## ZrSiO4 (P2/c), at 8 GPa
PBE results
electron effective mass: 1.55 mₑ

## monoclinic GeO<sub>2</sub> (germanium(IV) oxide) (No. 9), under biaxial strain of -1.5% in the (001) plane
LDA results
electron effective mass: 0.50 mₑ

## orthorhombic ordered PbTi<sub>0.5</sub>Hf<sub>0.5</sub>O<sub>3</sub> (No. 25), under biaxial strain of -3% in the (001) plane
PBE results
remark: doubtful
electron effective mass: 1.06 mₑ

## tetragonal Li1 P1 Se4 Zn1 (No. 82), same cell size and shape as LiZnPS<sub>4</sub>
PBEsol results
electron effective mass: 0.67 mₑ

## tetragonal ordered Hf<sub>0.5</sub>Zr<sub>0.5</sub>O<sub>2</sub> (No. 115)
SCAN results
electron effective mass: 0.91 mₑ

## orthorhombic zinc tin oxide (ZnSnO<sub>2</sub>) (No. 74)
PBE+D3(BJ) results
electron effective mass: 0.24 mₑ

## monoclinic ordered W<sub>0.25</sub>Mo<sub>0.75</sub>S<sub>1.5</sub>Se<sub>0.5</sub> (No. 6)
r²SCAN results
remark: doubtful
electron effective mass: 0.66 mₑ

## trigonal F1 Mg2 N1 (No. 164)
PBE results
remark: doubtful: the gap is so narrow that the bands may be inverted
electron effective mass: 0.14 mₑ

## orthorhombic lithium manganese rhodium oxide (LiMnRhO<sub>4</sub>) (No. 74)
PBEsol results
electron effective mass: 1.22 mₑ

## tetragonal Ge1 Hf1 O3 (No. 87)
PBEsol results
electron effective mass: 0.43 mₑ

## trigonal Ga1 Ge2 S5 Sb1 (No. 156)
r²SCAN+rVV10 results
remark: doubtful: the gap is so narrow that the bands may be inverted
electron effective mass: 0.27 mₑ

## monoclinic ordered Ga<sub>0.5</sub>In<sub>0.5</sub>N (No. 8)
PBEsol results
remark: doubtful
electron effective mass: 0.10 mₑ

## orthorhombic As1 In3 P2 (No. 44)
r²SCAN+D3(BJ) results
electron effective mass: 0.05 mₑ

## monoclinic TiSiO<sub>4</sub> (titanium orthosilicate) (No. 5), under biaxial strain of +0.5% in the (100) plane
PBE results
electron effective mass: 2.90 mₑ

## delafossite copper tantalum nitride (No. 166), under biaxial strain of +0.8% in the (10-10) plane
r²SCAN results
remark: doubtful
electron effective mass: 0.36 mₑ

## GeZn2O3 (Cm), on the lattice of CdZn2O3
PBEsol results
electron effective mass: 0.66 mₑ

## tetragonal strontium lead titanium oxide (Sr<sub>2</sub>PbTi<sub>3</sub>O<sub>9</sub>) (No. 123), (001) biaxial strain, ε<sub>∥</sub> = +1%, ε<sub>⊥</sub> = 0
PBE results
remark: doubtful: the result may have an error that comes from the set-up or the analysis
electron effective mass: 0.65 mₑ

## InNbO4 (P-4m2)
PBEsol results
remark: doubtful
electron effective mass: 0.68 mₑ

## HfPtS2Se2 (P2/m)
PBE+D3(BJ) results
remark: doubtful
electron effective mass: 0.46 mₑ

## rhombohedral scandium yttrium indium oxide (ScY<sub>2</sub>InO<sub>6</sub>) (No. 146)
PBE results
electron effective mass: 0.48 mₑ

## orthorhombic ordered PbS<sub>0.5</sub>Se<sub>0.5</sub> (No. 25)
PBE results
electron effective mass: 0.13 mₑ

## monoclinic Y<sub>2</sub>O<sub>3</sub> (yttrium sesquioxide) (No. 11)
PBEsol results
electron effective mass: 0.99 mₑ

## orthorhombic ordered CuAl<sub>0.5</sub>Ga<sub>0.5</sub>O<sub>2</sub> (No. 44), under biaxial strain of -1% in the (001) plane
r²SCAN+D4 results
electron effective mass: 0.59 mₑ

## β-bismuth(I) iodide (No. 12)
PBE+D3(BJ) results
electron effective mass: 0.16 mₑ
experimental value: electron mass = 0.15 m_e (2.6e+18 carriers per cm³, in the basal plane, Shubnikov-de Haas cyclotron mass)